DFT results

Crystal  Space group  Case  Method  Remark  Result  experimental value
As1 Ba1 Pt2  I4̄2d, No. 122  -  r²SCAN  doubtful  electronic density of states near the Fermi level (within about 0.2 eV) 0.276 states/eV per atom  -
B1 Hf2 Se1  R3m, No. 160  -  MACE-MPA-0 (machine-learned potential)  -  shear modulus (VRH average) 98.30 GPa; Young's modulus (Voigt–Reuss–Hill average) 246.6 GPa; single-crystal elastic constant C11 311.5 GPa; single-crystal elastic constant C12 117.2 GPa; single-crystal elastic constant C13 97.13 GPa; single-crystal elastic constant C33 266.8 GPa  -
Al1 Pt5  P6̄2m, No. 189  -  PET-OMat-S (machine-learned potential)  -  shear modulus (VRH average) 18.96 GPa; Young's modulus (Voigt–Reuss–Hill average) 55.30 GPa; single-crystal elastic constant C11 268.4 GPa; single-crystal elastic constant C12 240.5 GPa; single-crystal elastic constant C13 171.5 GPa; single-crystal elastic constant C33 293.1 GPa  -
Ag1 Cu1 O2  Pmna, No. 53  -  PBEsol  -  ρ_calc 6.857 g cm⁻³; mean nearest-neighbour (NN) spacing 1.963 Å; a-axis lattice constant 5.183 Å; ⟨d⟩ from the Cu site to its 4 NNs 1.897 Å  -
Ir1 Li1 Pb1 Zr1  F4̄3m, No. 216  -  r²SCAN  -  calculated minimum direct energy gap 1.893 eV  -
NaO3  P21  at 20 GPa  PBEsol  without LO-TO splitting  highest optical phonon frequency at Γ 1108 cm^-1  -
ordered Ge₀.₅Si₀.₅O₂  Cmmm, No. 65  -  MACE-MPA-0 (machine-learned potential)  -  volume per atom 8.9 Å³ per atom  -
MoV2C2  R-3m  -  OFR2  -  E_form -0.37 eV/atom  -
Bi1 In2 Sb1  P4mm, No. 99  -  r²SCAN  doubtful: it relaxed to a cell whose proportions differ from the given one's by over 8%  electronic density of states near the Fermi level (within about 0.4 eV) 0.326 states/eV per atom; max. Γ phonon freq. (computed cell) 149.3 cm^-1; E_mix (ref. InBi and InSb, both P4/nmm) 0.544 meV/atom  -
ordered Mg₀.₅Zn₀.₅C₂N₂S₂  I4̄, No. 82  -  evGW@r2SCAN  -  calculated Eg 7.60 eV  -
Ga5Al3TeSe7  P3m1  -2.25% biaxial strain in the (0001) plane  HSE06+D3(BJ)  -  lowest zone-centre optic mode frequency (negative when imaginary) 14.78 cm^-1  -
TaIrSn  F-43m  -  AM05  -  volume per atom 19.5 Å³ per atom  -
ordered LaSn₀.₂₅Ge₀.₇₅  Cm, No. 8  biaxially strained by -1% in the (010) plane  PET-OMat-S (machine-learned potential)  without LO-TO splitting  highest optical phonon frequency at Γ 164 cm^-1  -
Ag2 Cu3 Ni1  P3̄m1, No. 164  uniaxial strain ∥ [0001]: +1%  HSE06  -  electronic density of states near the Fermi level (within about 0.2 eV) 0.327 states/eV per atom; energy relative to the unstrained structure 0.716 meV/atom; uniaxial stress (+ tensile, − compressive) 1.639 GPa  -
Al1 Mg2 Rh4 Si1  P4/mmm, No. 123  -  PBEsol  -  B0 186 GPa  -
Al5 As1 In1 Sb5  P3m1, No. 156  -  r²SCAN  -  lowest zone-centre optic mode frequency (negative when imaginary) 32.32 cm^-1  -
ordered CaSn₀.₅Ge₀.₅Se₂  P2/m, No. 10  -  GW (G0W0 from HSE06)  -  calculated Eg 1.73 eV  -
Ag1 Al1 Sc2  P4/mmm, No. 123  -  PBEsol  -  calculated Eg 0.00 eV  -
Fr1 Te2 Y1  P6₃/mmc, No. 194  -  HISS  -  calculated minimum direct energy gap 2.806 eV  -
Se8 Te1 W3  R3̄m, No. 166  -  r2SCAN+rVV10  -  E_form -0.07 eV/atom  -
C1 Li1 Sc1  F4̄3m, No. 216  uniaxial strain ∥ [111]: -1%  HSE06  -  calculated minimum direct energy gap 1.698 eV  -
Al1 As1 B2 P2  I4̄m2, No. 119  -  WC  -  orientationally averaged effective hole mass (harmonic average) 0.283 mₑ  -
Mo1 Nb1 Ti1  Imma, No. 74  -  SevenNet-0 (machine-learned potential)  -  B0 182 GPa  -
Mg3HgSSe3  Amm2  -  SG4  -  volume per atom 25.8 Å³ per atom  -
Ag5 Ba2 S6 Y1  C2/m, No. 12  biaxially strained by +0.5% in the (010) plane  r²SCAN  -  volume per atom 23.4 Å³ per atom  -
Cd1 Cu1 Ge2 P4  I4̄, No. 82  -  r²SCAN  -  volume per atom 20.5 Å³ per atom  -
Ag1 Ga1 Se4 Sn1  I4̄, No. 82  -  PBEsol  doubtful  direction-averaged optical dielectric constant 9.773; n∞ (orientational average) 3.126  -
eta-AuSn₄  Ccce, No. 68  uniaxial strain ∥ [001]: -0.8%  HSE06  -  volume per atom 25.3 Å³ per atom  unstrained AuSn4 (Aea2): volume 24.84 Å³/atom (diffraction)
O3-type sodium cobalt oxide  -  +2% equibiaxial strain in (0001), other strain components zero  PBEsol  doubtful  mean in-plane stress (negative in compression) 7.722 GPa  -
Ba2 Cr1 Nb1 S6  Fm3̄m, No. 225  -  HSE06  not the ground state  maximum site-projected spin moment 2.846 Bohr magnetons  -
ordered MoSn₁.₅Ge₀.₅  Fmm2, No. 42  -  r²SCAN  -  volume per atom 19.8 Å³ per atom  -
Cu1 Ni2 Pd1 Sc4  R3̄m, No. 166  biaxially strained by -0.5% in the (101̄0) plane  HSE06  -  calculated Eg 0.00 eV  -